DFT results

1. spinel tin nitride [No. 227]: MS2 mean atomic volume 13.4 A^3/atom
2. ReB4 [P63/mmc]: optB88-vdW mean atomic volume 8.1 A^3/atom
3. Rb2ZrF6 [P-3m1]: DFT-PBE mean atomic volume 18.7 A^3/atom; vs experiment: volume = 17.60 Å³/atom (diffraction)
4. InRbS$_{2}$ [No. 15]: HSE06+D3 mean atomic volume 28.5 A^3/atom; vs experiment: volume = 29.33 Å³/atom (diffraction)
5. perovskite OsNaO$_{3}$: DFT-r2SCAN mean atomic volume 10.8 A^3/atom
6. roaldite (tetrairon nitride): DFT-r2SCAN mean atomic volume 10.9 A^3/atom; vs experiment: Fe4N (P-43m): volume = 10.89 Å³/atom (diffraction)
7. green phase CuYb$_{2}$BaO$_{5}$: PBE+D3 mean atomic volume 13.3 A^3/atom; vs experiment: volume = 13.28 Å³/atom (diffraction)
8. berthierite (FeSb$_{2}$S$_{4}$): MS2 mean atomic volume 20.0 A^3/atom; vs experiment: volume = 21.65 Å³/atom (diffraction)
9. Sn$_{3}$HgCs$_{2}$Se$_{8}$ [No. 19]: DFT-r2SCAN mean atomic volume 35.4 A^3/atom; vs experiment: volume = 33.20 Å³/atom (293 K, diffraction)
10. K$_{2}$B$_{4}$O$_{7}$ (potassium tetraborate) [No. 2]: vdW-DF-cx mean atomic volume 11.9 A^3/atom; vs experiment: volume = 11.92 Å³/atom (diffraction)
11. CuCdSe$_{2}$O$_{6}$ [No. 14]: DFT-HSE06 mean atomic volume 14.9 A^3/atom; vs experiment: volume = 14.13 Å³/atom (293 K, diffraction)
12. hafnium tin carbide MAX phase: PBEsol, at 300 K with vibrations, on the crystal relaxed again in that mean atomic volume 17.1 A^3/atom
13. CoP2 [P21/c]: vdW-DF2 mean atomic volume 14.5 A^3/atom
14. AgAsSe$_{2}$ [No. 166]: DFT-r2SCAN mean atomic volume 21.4 A^3/atom; vs experiment: volume = 22.54 Å³/atom (diffraction)
15. rock-salt CaTe [Fm-3m]: vdW-DF2 mean atomic volume 34.5 A^3/atom; vs experiment: volume = 31.93 Å³/atom (diffraction)
16. YCl$_{3}$ (yttrium chloride) [No. 12]: B3LYP (remark: it relaxed far from the starting structure) mean atomic volume 52.0 A^3/atom; vs experiment: volume = 31.05 Å³/atom (diffraction)
17. Mn$_{2}$SrAs$_{2}$ [No. 164]: DFT-PBE mean atomic volume 22.5 A^3/atom
18. cubic Laves phase Ir$_{2}$Sc: r2SCAN+rVV10 mean atomic volume 16.5 A^3/atom; vs experiment: volume = 16.53 Å³/atom (diffraction)
19. ThOTe [P4/nmm]: revPBE (remark: it relaxed far from the starting structure) mean atomic volume 33.7 A^3/atom; vs experiment: volume = 21.47 Å³/atom (diffraction)
20. ZrGeTe$_{4}$ [No. 36]: rev-vdW-DF2 mean atomic volume 29.6 A^3/atom; vs experiment: volume = 29.04 Å³/atom (150 K, diffraction)
21. Mg2Pb [Fm-3m]: optB88-vdW mean atomic volume 27.2 A^3/atom; vs experiment: volume = 26.38 Å³/atom (293 K, diffraction)
22. half-Heusler SnPtMn [No. 216]: optB86b-vdW mean atomic volume 19.6 A^3/atom; vs experiment: volume = 20.47 Å³/atom (diffraction)
23. DyFeO$_{3}$ (dysprosium orthoferrite) [No. 62]: r2SCAN+D4 mean atomic volume 11.1 A^3/atom; vs experiment: volume = 11.31 Å³/atom (293 K, diffraction)
24. BiVO2(SeO3)2 [P21/c]: rVV10 mean atomic volume 14.1 A^3/atom; vs experiment: volume = 13.71 Å³/atom (293 K, diffraction)